Computed values

Calculations on the cadmium mercury indium fluoride CdHgIn2F10 in #2 with DFT (PBEsol) yield a cell volume per atom of 16 Å³ per atom.

With hybrid DFT (HSE06), we obtain for Ga2Al2N3P in Cm a cell volume per atom of 13 Å³ per atom.

Calculations on Cl5 Co1 F1 Sn1 in #1 with r2SCAN+rVV10 yield a cell volume per atom of 21 Å³ per atom.

Measurements on unstrained WSnO4 (Pnna) find a volume of 13.65 Å³/atom (diffraction). With DFT (r2SCAN), we obtain for orthorhombic WSnO4 (under biaxial strain of +1.5% in the (001) plane) a cell volume per atom of 14 Å³ per atom.

Calculations on Mo2 Nb2 S1 Se7 in #156 with r2SCAN+rVV10 yield a cell volume per atom of 21 Å³ per atom.

With r2SCAN-L, we obtain for the calcium zinc ruthenium silicide CaZnRuSi2 in #119 a cell volume per atom of 17 Å³ per atom.

With PET-OMat-S (machine-learned potential), we obtain for Sr2Zn3 intermetallic in #164 a cell volume per atom of 30 Å³ per atom.

Experiment gives unstrained TiNiGa (P-62m) a volume of 14.08 Å³/atom (diffraction). Calculations on TiNiGa intermetallic in #189 (under biaxial strain of +0.5% in the (10-10) plane) with MACE-MPA-0 (machine-learned potential) yield a cell volume per atom of 14 Å³ per atom.

With Hartree-Fock, we obtain for Cd1 Mg1 Se4 Sn1 Zn1 in #82 a cell volume per atom of 31 Å³ per atom.

With r2SCAN+rVV10, we obtain for 1T-hafnium(IV) selenide in #164 (under biaxial strain of +1.5% in the (0001) plane) a cell volume per atom of 26 Å³ per atom.

With r2SCAN+rVV10, we obtain for Ir1 Mn3 Rh2 Sn3 Ti3 in #44 a cell volume per atom of 15 Å³ per atom.

With DFT (PBEsol), we obtain for S1 Sc2 Se3 Tl2 in #156 a cell volume per atom of 24 Å³ per atom.